Calculated properties

Al2GaP2Sb [Cm, #8] by PET-OMat-S (machine-learned potential) (remark: without LO-TO splitting) → highest-frequency Γ mode without LO–TO splitting 425 cm⁻¹
rutile-type O2Os by r²SCAN (remark: without LO-TO splitting) → highest-frequency Γ mode without LO–TO splitting 727 cm⁻¹; vs expt.: highest zone-centre phonon = 726 cm⁻¹ (single crystal, polarized Raman)
rock-salt CsF [Fm-3m] by GGA-PBEsol (remark: without LO-TO splitting) → highest-frequency Γ mode without LO–TO splitting 119 cm⁻¹; vs expt.: CsF (Fm-3m): highest zone-centre phonon = 127 cm⁻¹ (film, far-infrared transmission)
pyrite-type AuSb2 by PET-OMAD-S (machine-learned potential) (remark: without LO-TO splitting) → highest-frequency Γ mode without LO–TO splitting 158 cm⁻¹
Ag2CuTi [P3m1, #156] by GGA-PBEsol (remark: without LO-TO splitting) → highest-frequency Γ mode without LO–TO splitting 245 cm⁻¹
As2O6Sr [P-31m, #162] by GGA-PBE (remark: without LO-TO splitting) → highest-frequency Γ mode without LO–TO splitting 688 cm⁻¹
AgIrRuTi [P3m1, #156] by PET-MAD-S 1.6 (machine-learned potential) (remark: without LO-TO splitting) → highest-frequency Γ mode without LO–TO splitting 215 cm⁻¹
CoGa2Ru [P4/mmm, #123] by PET-OMAD-S (machine-learned potential) (remark: without LO-TO splitting) → highest-frequency Γ mode without LO–TO splitting 237 cm⁻¹
cubic Mg2Sn by GGA-PBEsol (remark: without LO-TO splitting) → highest-frequency Γ mode without LO–TO splitting 217 cm⁻¹; vs expt.: highest zone-centre phonon = 221 cm⁻¹ (antifluorite, ceramic, 300 K, Raman spectroscopy)
zinc-blende ZnSe [F-43m] by rSCAN (remark: without LO-TO splitting) → highest-frequency Γ mode without LO–TO splitting 208 cm⁻¹; vs expt.: highest zone-centre phonon = 205 cm⁻¹ (zinc blende, powder, 300 K, Raman scattering)
tetragonal F2Zn by GGA-PBEsol (remark: without LO-TO splitting) → highest-frequency Γ mode without LO–TO splitting 508 cm⁻¹; vs expt.: highest zone-centre phonon = 522 cm⁻¹ (rutile, single crystal, B2g mode)
PbZnS2 [P-4m2] by GGA-PBE (remark: without LO-TO splitting) → highest-frequency Γ mode without LO–TO splitting 274 cm⁻¹